DFT results

- beta-MoSi2 (P6222): HSE06 calculated minimum vertical band gap 1.131 eV
- orthorhombic InGaSTe (Ima2, #46), at 1.5 GPa: HSE06 calculated minimum vertical band gap 0.700 eV
- orthorhombic BaSi2 (Pnma), -1.5% biaxial strain in the (010) plane: B1WC calculated minimum vertical band gap 1.532 eV; vs observed: BaSi2 (Pnma): smallest direct gap = 1.39 eV (film, 500 nm, 295 K, direct absorption edge from photocurrent spectrum)
- triclinic C8H21NO4S (P-1, #2): r2SCAN+D3(BJ) calculated minimum vertical band gap 6.534 eV
- cubic Ag15P4S16Cl3 (I-43d, #220), +1.5% biaxial strain in the (110) plane: r2SCAN (remark: doubtful: the cells may differ in a second way, such as a distortion that only some of them made, so their differences needn't come from the stated change) calculated minimum vertical band gap 1.753 eV
- La2Mo4O15 (P21/c), +0.5% biaxial strain in the (001) plane: HSE06 calculated minimum vertical band gap 4.727 eV
- CsNO2 (P3121): revM06 calculated minimum vertical band gap 6.718 eV
- tetragonal AgAlGeO4 (I-4, #82), +2.4% biaxial strain in the (001) plane: HLE17 calculated minimum vertical band gap 2.021 eV